Computed values

| crystal | symmetry | system | functional | result | experiment |
|---|---|---|---|---|---|
| wurtzite ZnTe | P63mc | +3% biaxial strain in the (0001) plane | PET-MAD-S 1.6 (machine-learned potential) | atomic volume 29.8 Å³ per atom | unstrained ZnTe (P63mc): volume 27.59 Å³/atom (diffraction) |
| Sc6In2CN | Fm-3m | - | DFT (PBE) | average DOS within approximately ±0.2 eV of the Fermi level 0.364 states/eV per atom | - |
| palladium | I4/mmm | - | SevenNet-l3i5 (machine-learned potential) | atomic volume 15.7 Å³ per atom | Pd (Fm-3m): volume 14.75 Å³/atom (diffraction) |
| NbTa3Al4 | Pmmm | - | DFT (PBE) | average DOS within approximately ±0.2 eV of the Fermi level 0.372 states/eV per atom | - |
| lanthanum lutetium oxide | P3m1 | biaxial ε∥ = -0.75%, (0001) plane | MACE-MPA-0 (machine-learned potential) | strain energy 1.282 meV/atom; direction-averaged in-plane stress σip (positive for tension) -1.893 GPa | - |
| CoNiO2 | R-3m | uniaxial [0001] strain of +0.75% | DFT (PBEsol) | unit-cell parameter a 2.836 Å; lattice parameter c 15.16 Å; volumetric mass density 7.059 g cm⁻³; average nearest-neighbor distance 2.060 Å; min. Ni–1NN distance 2.052 Å; longest Ni–X distance (X = first-shell neighbor) 2.052 Å | - |
| ZrSi3C2Ge2 | P3m1 | - | DFT (PBEsol) | volumetric mass density 4.863 g cm⁻³; average nearest-neighbor distance 2.128 Å; unit-cell parameter a 3.116 Å; lattice parameter c 14.00 Å; mean bond length between the Zr site and its 10 nearest neighbours 2.990 Å | - |
| TaNb4N5 | Cm | -3% uniaxial strain along [001] | PET-MAD-S 1.6 (machine-learned potential) | strain energy 16.68 meV/atom; stress along the uniaxial loading direction (positive for tension) -16.77 GPa | - |